Compound & Symmetry & System & Method & Remark & Result & measured \\
\hline
SrTiO3 & R-3 & - & r²SCAN & - & ρ 4.608 g/cm3; avg. NN distance rNN 1.999 angstrom; lattice parameter along the a axis 5.378 angstrom; unit-cell parameter c 15.84 angstrom; avg. distance from Sr to its 6 NNs 2.511 angstrom & SrTiO3 (Pm-3m): density 5.13 g/cm³ (specific gravity) \\
ordered Sn0.4Ge0.6S0.4Se0.6 & R3m & - & HSE06 & doubtful: the gap is so narrow that the bands may be inverted & mh* (harmonic average over directions) 0.364 m0 & - \\
ordered In0.5Al0.5P0.25Sb0.5As0.25 & Pmm2 & - & HSE06 & - & ρ 4.708 g/cm3; avg. NN distance rNN 2.546 angstrom; lattice parameter along the a axis 4.312 angstrom; lattice parameter b 8.519 angstrom; unit-cell parameter c 6.077 angstrom; avg. distance from As to its 4 NNs 2.594 angstrom & - \\
ordered Sr0.25Ca0.75O & Pm-3m & ε_biax = +2% in the (001) plane & r2SCAN+D3(BJ)-ATM & - & E_strained − E_unstrained 8.449 meV atom⁻¹; mean in-plane normal stress in the tension-positive convention 4.409 GPa & - \\
Sc2ZrPdPt2 & C2/c & ε_biax = +1% in the (001) plane & r²SCAN & without LO-TO splitting & ω_max(Γ) 230 cm-1 & - \\
Ti4Al3 & P6/mmm & - & HSE06 & - & c33 226.9 GPa; c44 102.9 GPa; VRH Poisson's ratio 0.169; polycrystalline P-wave velocity 8.123 km s⁻¹; transverse sound velocity vt of the polycrystalline aggregate 5.125 km s⁻¹; Debye temperature ΘD from the average sound velocity 665.3 K & - \\
Nb4AlSiC2 & P-6m2 & - & r²SCAN & - & V/N 14.2 A^3/atom & - \\
Ga3Al2BAs6 & P3m1 & (0001) plane strained biaxially by +1.6%, remaining dimensions unchanged & PBEsol & - & E_strained − E_unstrained 5.968 meV atom⁻¹; mean in-plane normal stress in the tension-positive convention 2.712 GPa & - \\
NiAgIn4 & P4/mmm & - & PBEsol+DMFT & - & largest persistent d-electron local moment in the paramagnet 0.026 Bohr magnetons; max. d-shell μ_inst 0.955 Bohr magnetons; mass enhancement m*/m 1.085 & - \\
A15 V3Ga & Pm-3n & +3.6% shear strain between [110] and [001] & r²SCAN & - & frequency of the lowest Γ-point optical mode (negative values denote imaginary frequencies) 72.99 cm-1 & - \\
PdCu & R-3m & - & HISS & - & V/N 13.5 A^3/atom & PdCu (Pm-3m): volume 13.34 Å³/atom (diffraction) \\
MgMoO4 & P21/c & - & GAM & - & V/N 26.8 A^3/atom & MgMoO4 (C2/m): volume 13.23 Å³/atom (293 K, diffraction) \\